DFT results

TiIrO4 (Cmmm, orthorhombic); DFT (PBE); mean density of states in a window of roughly ±0.4 eV centred on E_F 0.360 states/eV per atom
Ta2VC3 (P-3m1, trigonal); DFT (PBE); bulk modulus B_0 310 GPa
TiVCo2Si2 (P21/m, monoclinic), (010) face, 5.5-Å-thick slab; DFT (PBE); mean density of states in a window of roughly ±0.2 eV centred on E_F 1.316 states/eV per atom
WMoS2Se2 (P3m1, trigonal); HSE06@PBE; calculated largest eigenvalue gap in the neighborhood of the Fermi level 1.219 eV; calculated electronic gap between occupied and empty levels 1.219 eV; vs observed: WMoS2Se2 (alloy, P63/mmc): optical gap = 1.74 eV (nanostructure, UV-Vis absorbance)
Cs2AgAlCl6 (Fm-3m, cubic), substitutional Sn impurity at the Al site (Sn_Al), on 1 of 4 sublattice sites; r2SCAN meta-GGA; a-axis lattice constant 10.35 Å; average distance from the impurity site to the 6 nearest atoms 2.610 Å; relative change in volume per atom 3.412 %
Sr2InAl7 (C222); PET-OMat-S (machine-learned potential); bulk modulus B_0 51 GPa
Hf2N2O (I4/mmm, tetragonal), neutral N self-interstitial (N_i), 25-atom cell, μ_i = μ_i(pure element); r2SCAN meta-GGA; E_f 2.81 eV
Sb4S3Se3 (P2/m), sheet, 1 layer; PBE+D3; harmonic average of the effective mass of holes over crystal directions 0.468 m_0
antifluorite K2O, (110) face, 9.0-Å-thick slab; r2SCAN meta-GGA; surface energy γ 0.38 J m-2
ordered Hf0.25Ti0.75, (0001) slab, slab thickness of about 9 Å; r2SCAN meta-GGA; work function φ 4.54 eV
Ta2CoNiSi2 (R3m, rhombohedral), neutral missing Co atom (v_Co), 24 atoms per supercell; DFT (PBEsol); mean density of states in a window of roughly ±0.4 eV centred on E_F 0.296 states/eV per atom
TlGaTeS (R3m, rhombohedral), free-standing 2D crystal, 2 ML; r²SCAN+SOC; N(E_F) 0.154 states/eV per atom
monoclinic CrCl3, free-standing 2D crystal, 2 ML; HSE03; conduction band minimum below the vacuum level 4.60 eV
zinc-blende InP (F-43m, cubic), substitutional Hg impurity at the In site (Hg_In), on 1 of 16 sublattice sites; PBEsol+D3(BJ); calculated largest eigenvalue gap in the neighborhood of the Fermi level 0.406 eV; calculated electronic gap between occupied and empty levels 0.000 eV; vs observed: undoped InP (F-43m): band gap = 1.35 eV (300 K)
ordered In0.5Ga0.5Se (R3m, rhombohedral), free-standing 2D crystal, layer count 1; revPBE+D3(BJ); cleavage energy E_cl 0.49 J m-2
In3Ga3As4Sb2 (P1, triclinic), neutral Ga-on-As antisite (Ga_As) (site 4 of 4), 24 atoms per supercell; DFT (PBEsol); average nearest-neighbor outward relaxation at the defect site -0.003 Å; greatest distance moved by any host atom 0.063 Å
ordered AlAs0.5Sb0.5 (P3m1, trigonal), (11-20) face, 12.5-Å-thick slab; DFT (PBEsol); conduction band minimum below the vacuum level 4.01 eV
ordered LiCl0.75Br0.25 (R-3m, rhombohedral); DFT-LDA; atomic volume 16.4 Å³/atom
As2S3 (P21/c), sheet, 1 layer; PBE+D3(BJ); formation energy per atom -0.10 eV/atom
TiNbO4 (Cmmm, orthorhombic), (100) face, 9.9-Å-thick slab; DFT (PBEsol) (remark: doubtful: it includes the strain energy of another functional's geometry); surface energy γ 1.02 J m-2
GaAlNAs (R3m), In substituting for Al, 1 in 7; r2SCAN meta-GGA; mean density of states in a window of roughly ±0.4 eV centred on E_F 0.156 states/eV per atom
AgCuS2 (P21/c, monoclinic), (010) face, 7.2-Å-thick slab; PBE+D3(BJ); work function φ 5.22 eV
SnSiGe2 (Cm); PET-OMAD-S (machine-learned potential); bulk modulus B_0 61 GPa
MoS2, substitutional I impurity at the S site (I_S) in a sheet, with 4.17% iodine; DFT-LDA (remark: doubtful); work function φ 4.57 eV